Calculated properties

- tetragonal Zr₄Ag₃In [P4/mmm]: SevenNet-0 (machine-learned potential) heat of formation -0.12 eV per atom
- rhombohedral Mn₃Fe₅ [R32]: PBEsol (remark: doubtful: the cell isn't fully relaxed) mixing energy relative to Mn and Fe in the Pm-3n structure 43.67 meV per atom, ν_VRH 0.327, polycrystalline longitudinal sound velocity 6.429 km/s, transverse elastic wave velocity in the polycrystal 3.259 km/s, elastic Debye temperature θ_D 497.9 K
- rhombohedral CuCrSe₂ [R3m], pressure: 15 GPa: LDA average volume per atom 15.7 Å3/atom; vs experiment: CuCrSe2 (R3m) at ambient pressure: volume = 18.89 Å³/atom (diffraction)
- tetragonal BaMgGa₃ [I-4m2]: OFR2 theoretical energy gap 0.00 eV
- rhombohedral ordered Sn₀.₄Si₀.₂Ge₀.₄ [R3m]: vdW-DF3-opt1 density of electronic states g(E) within roughly 0.2 eV on either side of the Fermi level 0.094 states/eV per atom
- orthorhombic BAl₄As₄Sb [Imm2]: PBEsol B_0 74 GPa
- xenotime-type LuAsO₄, pressure: 6 GPa: PBEsol total (electronic + ionic) dielectric constant 9.6
- orthorhombic Cu₂ZnSiS₂Se₂ [Fmm2]: r2SCAN+D3(BJ)-ATM electron effective mass m* 0.19 mₑ
- monoclinic Na₂Cu₂HfTe₄ [C2/m]: MACE-MPA-0 (machine-learned potential) heat of formation -0.64 eV per atom
- VZn3 [Cmcm]: r2SCAN heat of formation 0.01 eV per atom
- trigonal In₃AlN₃P [P3m1]: SevenNet-0 (machine-learned potential) heat of formation -0.12 eV per atom
- Cd5Hg3S8 [P3m1], -3% biaxial strain in the (0001) plane: Stillinger-Weber (force field) lowest ω_opt(Γ) (< 0 if imaginary) 26.54 1/cm